Simulation summary

| Crystal | Symmetry | Functional | Mean atomic volume [Å^3/atom] | observed |
|---|---|---|---|---|
| FeAl2Cl8 | #12 | r²SCAN+U+rVV10 | 25.3 | - |
| KCoInCl6 | #5 | r²SCAN+U+rVV10 | 26.9 | - |
| Na6AgF12 | #148 | DFT-r2SCAN | 13.7 | - |
| C10H10O2S2 | P21 | r²SCAN+rVV10 | 9.9 | volume = 10.77 Å³/atom (293 K, diffraction) |
| FrK2At3 | #164 | r²SCAN+rVV10 | 51.4 | - |
| NaOsBr6 | #15 | r²SCAN+rVV10 | 28.4 | - |
| Y3ScIn4 | #123 | DFT-r2SCAN | 25.4 | - |
| CeCu3Cl8 | #12 | r²SCAN+rVV10 | 22.9 | - |